Calculated properties

ordered WVS2.5Te1.5 in Cm, biaxial ε∥ = +1.2%, (100) plane by r2SCAN+D3(BJ) → longest Te bond length in the first coordination shell 2.745 Å, out-of-plane strain ε⊥ for the (100) orientation -0.635 %
double perovskite barium zinc tungstate by PET-OMat-S (machine-learned potential) → V/N 14 Å^3/atom [expt.: volume = 13.37 Å³/atom (diffraction)]
aluminium antimonide by r²SCAN (remark: doubtful: it includes the strain energy of another functional's geometry) → E_f -0.3 eV/atom [expt.: formation enthalpy = -50.2 kJ/mol, or -0.26 eV/atom (cubic, 298 K)]
Li4MgPbO4 in C2/m by MACE-MPA-0 (machine-learned potential) → V/N 12 Å^3/atom
ordered Si0.5Sn0.5 in I-4m2 by LAK → E_f 0.7 eV/atom
IrNiGeSi in Pmn21 by DFT-LDA (remark: doubtful: it includes the strain energy of another functional's geometry) → E_f -0.5 eV/atom
Cs3ScBr6 in Fm-3m by r²SCAN (remark: doubtful) → CBM effective mass 2.14 m0
MgSnS2 (magnesium tin sulfide), 2D sheet, uniaxial strain εxx = +1%, x ∥ shortest lattice vector by r²SCAN (remark: doubtful) → hole eff. mass (directional harmonic avg.) 1.518 m0
ordered Sn0.125Si0.375Ge0.5 in Amm2, +2.4% uniaxial deformation along [010] by HSE → calculated band-gap energy 0.4 eV
Tl2SbBi in P4mm, keeping the In2SbBi lattice by vdW-DF2 → calculated band-gap energy 0.0 eV
In4GaAlP6 in P3m1 by DFT-LDA → calculated band-gap energy 0.6 eV
ordered Ba0.5Ca0.5TiO3 in Fm-3m, keeping the BaSrTi2O6 lattice by GGA-PBEsol → mean nearest-neighbor separation 2.134 Å, mean Ca-site bond distance (CN = 12) 2.788 Å
MoSSe, 2D sheet by GGA-PBEsol → average two-dimensional elastic modulus E2D 123.7 N/m
TiP-type zirconium monoarsenide by PET-OMat-S (machine-learned potential) → wavenumber of the lowest-lying optical phonon at the Brillouin zone centre (negative if imaginary) 87.87 cm⁻¹
ordered AlP0.6As0.4 in R3m by GFN1-xTB (tight binding) (remark: without LO-TO splitting) → highest phonon wavenumber at q = 0 (without LO–TO splitting) 431 cm⁻¹
GeBiSbTe4 in R3m, biaxial ε∥ = -2%, (0001) plane by GGA-PBEsol → strain energy Es 3.846 meV/atom, average in-plane stress (σxx + σyy)/2 (tensile > 0) -0.840 GPa
K3Li2VF9 (potassium lithium vanadium fluoride) in Amm2 by PBE+U → V/N 15 Å^3/atom
α-quartz silicon dioxide by DFT-LDA (remark: doubtful: it includes the strain energy of another functional's geometry) → E_f -3.2 eV/atom [expt.: formation enthalpy = -910.94 kJ/mol (alpha, 298 K)]
ordered Sn0.5Si0.25Ge0.25O2 in Imm2 by GGA-PBEsol → CBM effective mass 0.24 m0
ordered In0.5Ga0.25Al0.25N in P3m1 by DFT-LDA → calculated minimum direct band gap 0.516 eV
Hf2ZrGeO8 in Amm2 by GGA-PBEsol → density 8.355 g/cm3, mean nearest-neighbor separation 1.957 Å, cell parameter a 3.567 Å, b 6.868 Å, cell length c 10.53 Å, mean Ge-site bond distance (CN = 4) 1.901 Å
CuPt-ordered In0.5Ga0.5Sb in R3m, biaxial ε∥ = -1%, (0001) plane by GGA-PBEsol → V/N 31 Å^3/atom
Sr3Sc3In2C2 (strontium scandium indium carbide) in P-4m2 by rSCAN (remark: doubtful: it includes the strain energy of another functional's geometry) → E_f -0.2 eV/atom
Ga4Al2SbPAs4 in C2, biaxial ε∥ = +2%, (001) plane by GFN1-xTB (tight binding) → V/N 24 Å^3/atom
Cs6OBr4 in R-3c by rSCAN → calculated band-gap energy 2.1 eV
KY3S3TeSe in P-6 by GGA-PBEsol → E_f -1.3 eV/atom
FeCoNi in Imm2 by GGA-PBEsol → net magnetic moment μ 1.6 Bohr magnetons per atom [expt.: Fe0.333Co0.333Ni0.333 (alloy, Fm-3m): saturation moment per atom = 1.702 μB (5 K, SQUID magnetometry)]
6H-carborundum by PET-OMat-S (machine-learned potential) → bulk modulus K 212 GPa [expt.: bulk modulus = 216.5 GPa (6H, ultrasonic)]
Nb2AlC MAX phase in P63/mmc, biaxial ε∥ = +1.6%, (11-20) plane by GGA-PBEsol → cell parameter a 3.119 Å, cell length c 14.06 Å, density 6.386 g/cm3, mean nearest-neighbor separation 2.352 Å, shortest C–neighbor distance in the first coordination shell 2.171 Å, longest C bond length in the first coordination shell 2.190 Å [expt.: unstrained Nb2AlC (P63/mmc): a = 3.107, c = 13.888 Å (polycrystal, aluminium-poor samples), density = 6.34 g/cm³ (polycrystal)]
L12 PtNi3 in Pm-3m by r²SCAN → net magnetic moment μ 0.7 Bohr magnetons per atom [expt.: saturation moment per atom = 0.415 μB (Cu3Au type, 0 K, ordered state)]
ordered GeS0.25Se0.75 in Pm by DFT-LDA → calculated band-gap energy 0.4 eV [expt.: GeS0.25Se0.75 (alloy, Pnma): band gap = 1.27 eV (nanostructure, diffuse reflectance)]
Sm2Fe3Zn3Si3 (samarium iron zinc silicide) in Amm2 by GGA-PBE → cell parameter a 3.973 Å, b 12.71 Å, cell length c 7.336 Å